[r2SCAN] Mg2Hg2Se2TeS (Pm): calculated energy gap = 0.4 eV
[LDA] W2MoSi6 (001) surface (No. 71), 14.5 Å thick film: vacuum work function = 4.9 eV
[PBE] InAlN2 (No. 26), neutral vacancy on the N sublattice (site 1 of 2), simulation box of 32 atoms: average outward displacement of the defect's nearest neighbors = 0.019 Å, displacement d_max of the most displaced host atom = 0.251 Å
[PBE+D3(BJ)] TaWS3Se (No. 156), P substitutional on S (site 1 of 3), 16.7% P doping: D(E) averaged from about 0.4 eV below to about 0.4 eV above EF = 0.255 states/eV per atom
[PBE+D3] beta-Si3N4 (P63/m), neutral Si vacancy, 28-atom cell: total magnetization of the cell = 3.998 μ_B, maximum spin magnetic moment on a single atom = 0.999 μ_B
[LDA] Sn3Ge5S4Se4 (No. 6), 2D sheet, 2 monolayers (remark: doubtful): ionisation energy = 5.0 eV
[PBE] SnSi5 (No. 157): calculated largest eigenvalue gap in the neighborhood of the Fermi level = 0.263 eV, calculated highest occupied to lowest unoccupied eigenvalue gap = 0.263 eV
[WC] tetragonal WSi2, biaxially strained by -3.6% in the (001) plane: D(E) averaged from about 0.4 eV below to about 0.4 eV above EF = 0.156 states/eV per atom
[r2SCAN] rock salt CaSe (001) surface, 11.8 Å thick film: ionisation energy = 5.0 eV
[PBEsol] BaSr2Ti3O9 (No. 164): calculated energy gap = 1.9 eV
[PBE] CaMgGe2Si2 (R3m), (11-20) surface, 5.8 Å film (remark: doubtful: it includes the strain energy of another functional's geometry): surface energy γ = 0.8 J m⁻²
[PBE] ZnSe, thin film exposing the (10-10) face, ~10 Å thick, outermost Se replaced by Te: calculated energy gap = 1.2 eV
[r²SCANh] SiC (P3m1), neutral Si vacancy (site 1 of 3), 24-atom cell (remark: doubtful): calculated largest eigenvalue gap in the neighborhood of the Fermi level = 0.796 eV [experimental value: undoped SiC (α, P63mc): band gap = 3.1 eV (300 K)]
[PBE+D3(BJ)] Zn5S2Se2Te (100) surface (No. 119), 8.1 Å thick film: CBM depth below vacuum = 3.8 eV
[TPSS] AlB2-type YB2 (P6/mmm), C substituting for B, 25% C: D(E) averaged from about 0.4 eV below to about 0.4 eV above EF = 0.251 states/eV per atom
[PET-OMat-S+D3(BJ) (machine-learned potential)] In3Ga2P3As2 (No. 8), neutral vacancy on the As sublattice (next to 1 Ga and 3 In), 30-atom simulation cell, with respect to the elemental phases: formation enthalpy = 1.6 eV
[TPSS] TiTaNb2C2 (P3m1), Hf substituting for Ta, 1 in 4: D(E) averaged from about 0.4 eV below to about 0.4 eV above EF = 0.624 states/eV per atom
[PBE] IrCo (11-20) surface (No. 166), 7.8 Å thick film (remark: doubtful: it includes the strain energy of another functional's geometry): surface energy γ = 2.9 J m⁻²
[HSE06] InGaAlAs3 (No. 156): calculated energy gap = 0.7 eV
[PBE] diamond cubic Si (001) surface, H-passivated thin film, t = 21.7 Å: CBM depth below vacuum = 4.0 eV
[PBEsol] CdHg4ZnSe6 (Cm), P substituting for Se (site 4 of 4), 16.7% P: lattice parameter a = 7.307 Å, b = 12.68 Å, lattice parameter c = 7.333 Å, ⟨d⟩ from the doped site to its 4 NNs = 2.421 Å, change in average atomic volume = -3.000 %
[PBEsol] NiCuSe2S2 (No. 10): lowest zone-centre optic mode frequency (negative when imaginary) = 71.18 cm^-1
[HSE06@PBE] In2Al2BAs5 (No. 8): calculated lowest direct bandgap = 1.052 eV
[PBEsol] rhombohedral BaTiO3 (No. 160): lattice parameter a = 5.658 Å, lattice parameter c = 6.956 Å [experimental value: a = 5.657, c = 6.957 Å (diffraction)]
[PBEsol] Li2HCl (No. 166): bulk modulus B = 33 GPa
[PBE] RuMo (R-3m), (11-20) surface, 8.3 Å film: vacuum work function = 4.2 eV
[PBE0@PBE] Ta3N5 (Cmcm), (001) surface, 5.2 Å film: calculated energy gap = 2.5 eV
[PBEsol] Hf4SeS3Te4, sheet (remark: doubtful): vacuum work function = 4.7 eV
[PBEsol] Cd6S5Se (No. 156), Ag substitutional on Cd (site 3 of 6), 4.17% Ag doping (remark: doubtful: the moment doesn't fit the electron count, so bands are partly filled on this k-mesh): total magnetization of the cell = 0.556 μ_B, maximum spin magnetic moment on a single atom = 0.082 μ_B
[MACE-MPA-0 (machine-learned potential)] ScInAlN3 (010) surface (No. 44), 8.9 Å thick film: surface energy γ = 0.8 J m⁻²
[PBEsol] SnSi4C5 (No. 160), neutral vacancy on the Sn sublattice, simulation box of 40 atoms: average outward displacement of the defect's nearest neighbors = -0.032 Å, displacement d_max of the most displaced host atom = 0.161 Å
[PBEsol] Si5C3Ge2 (No. 8), neutral Si-on-C antisite defect (site 1 of 3), 30-atom simulation cell, with respect to the elemental phases (remark: doubtful: it includes the strain energy of another functional's geometry): formation enthalpy = 1.3 eV